DFT results

Calculations on ilmenite-type ZnSnO₃ with HSE06 hybrid DFT yield a computed minimum direct band gap of 3.371 eV and a median optical excitation energy of 10.53 eV. Measurements on it find an optical gap of 3.7 eV (at an unstated temperature, by optical absorption).
With HSE06 hybrid DFT, we obtain for LiCo₂IO₆ [#146] a computed minimum direct band gap of 2.392 eV.
Calculations on Na2MgZrSeS3 [Pm] with DFT-LDA yield a computed minimum direct band gap of 0.783 eV.
Calculations on the lithium niobium oxide Li₃NbO₄ [#121] with B1WC yield a computed minimum direct band gap of 6.826 eV.
Calculations on trirutile ZnTa₂O₆ (+1% (100) biaxial strain) with r2SCAN meta-GGA yield a computed minimum direct band gap of 3.340 eV. In experiments on unstrained ZnTa2O6 (Pbcn), the band gap is 4.36 eV.
Calculations on the potassium yttrium sulfide KYS₂ [#166] with r2SCAN meta-GGA yield a computed minimum direct band gap of 3.450 eV.
With HSE06 hybrid DFT, we obtain for the indium vanadium oxide In₃VO₇ [#160] (-2% (0001) biaxial strain) a computed minimum direct band gap of 4.396 eV, an elastic strain energy of 3.634 meV/atom and a mean in-plane stress (negative in compression) of -1.724 GPa.
With HSE06 hybrid DFT, we obtain for Ag₆GeSO₈ [#141] a computed minimum direct band gap of 0.791 eV.
With HSE12, we obtain for alpha-PbO₂ [#60] a computed minimum direct band gap of 0.458 eV.
Calculations on ordered ZrSnS₂.₅Se₁.₅ [#156] (P = 8 GPa) with TPSSh yield a computed minimum direct band gap of 1.581 eV.
Calculations on In2O3 [C2/m] (+3% biaxial strain in the (001) plane, other dimensions held) with GW (G0W0@r²SCAN) yield a computed minimum direct band gap of 1.497 eV. Experimentally, unstrained In2O3 (Ia-3) has a band gap of 2.61 eV.
With DSH, we obtain for Na4TeO5 [I4] a computed minimum direct band gap of 6.186 eV.